Si2As6O7 (R-3) was studied in r2SCAN, where its volume per atom equals 22.6 Å³/atom.

Within r2SCAN, ordered Cs₀.₅Rb₀.₅N₃ (No. 125) is found to have a volume per atom of 20.1 Å³/atom.

ordered GeI₀.₅Cl₃.₅ (No. 160) was studied in rev-vdW-DF2, where its volume per atom equals 36.5 Å³/atom.

Within r2SCAN, Rb3RhH6 (Fm-3m) is found to have a volume per atom of 16.4 Å³/atom.

Within PBE, CeRh₆Si₄ (No. 187) is found to have a volume per atom of 14.8 Å³/atom.

LiNi2CrO4 (I4/mmm) was studied in r²SCAN+U, where its volume per atom equals 8.8 Å³/atom.

TiVRe2 (Fm-3m) was studied in r2SCAN, where its volume per atom equals 14.3 Å³/atom.

Sr₂PBr (No. 166) was studied in r²SCAN+rVV10, where its volume per atom equals 31.3 Å³/atom.

Within r2SCAN, K₄LiNb₃O₁₀ (No. 8) is found to have a volume per atom of 16.7 Å³/atom.

Tl₂BiSbS₄ (No. 6) was studied in r2SCAN, where its volume per atom equals 27.1 Å³/atom.

Within r2SCAN, RhIrP (No. 131) is found to have a volume per atom of 14.1 Å³/atom.

Within r²SCAN+rVV10, strontium hydride bromide (No. 129) is found to have a volume per atom of 21.3 Å³/atom. As measured, it has a volume of 21.99 Å³/atom (diffraction).

Within r²SCAN+D4, Bi₂PtTeSe₄ (No. 156) is found to have a volume per atom of 27.1 Å³/atom.

Within r2SCAN, iron(II) fluoride (No. 61) is found to have a volume per atom of 11.2 Å³/atom. As measured, FeF2 (P42/mnm) has a volume of 12.16 Å³/atom (diffraction).

Within r²SCAN+rVV10, Li3TlTiSe4 (R3m) is found to have a volume per atom of 26.3 Å³/atom.

Within r²SCAN+rVV10, CsHgSbSe₃ (No. 9) is found to have a volume per atom of 32.5 Å³/atom.

Within r2SCAN, lanthanum oxide (No. 36) is found to have a volume per atom of 16.6 Å³/atom. In experiments on La2O3 (Ia-3), the volume is 18.62 Å³/atom (diffraction).

Ca(OCN)₂ (No. 12) was studied in rev-vdW-DF2, where its volume per atom equals 14.5 Å³/atom.

Within r2SCAN, LaRh3Al2 (P6/mmm) is found to have a volume per atom of 17.4 Å³/atom.

LiCoF₄ (No. 65) was studied in r²SCAN+U, where its volume per atom equals 10.5 Å³/atom. In experiments on LiCoF4 (P21/c), the volume is 10.65 Å³/atom (diffraction).

(H3O)PbI3 (R3) was studied in r2SCAN, where its volume per atom equals 29.3 Å³/atom.

Se2Cl2 (P21/c) was studied in r²SCAN+D4, where its volume per atom equals 29.7 Å³/atom. When it is measured, the volume is 29.72 Å³/atom (diffraction).

ScRh₂Sn (No. 225) was studied in r2SCAN, where its volume per atom equals 16.5 Å³/atom.

Within r2SCAN, Pt₂CuAl₄ (No. 166) is found to have a volume per atom of 15.1 Å³/atom.

TlNbO3 (P4mm) was studied in vdW-DF-cx, where its volume per atom equals 13.7 Å³/atom.

Within r²SCAN+rVV10, LaIO4 (Cc) is found to have a volume per atom of 15.3 Å³/atom.

In₂TeSe₂ (No. 166) was studied in r²SCAN+rVV10, where its volume per atom equals 27.1 Å³/atom.

Tb6MgO6Cl8 (P-3m1) was studied in r2SCAN, where its volume per atom equals 20.7 Å³/atom.

Within r²SCAN+U, Pb₂CoTaO₆ (No. 225) (no spin) is found to have a volume per atom of 12.0 Å³/atom.

LiAgSr₂O₄ (No. 123) was studied in r2SCAN, where its volume per atom equals 13.8 Å³/atom.

Within r2SCAN, LiLaMg2 (Fm-3m) is found to have a volume per atom of 26.7 Å³/atom.

Within r²SCAN+rVV10, CsKSnClF₃ (No. 11) is found to have a volume per atom of 23.6 Å³/atom.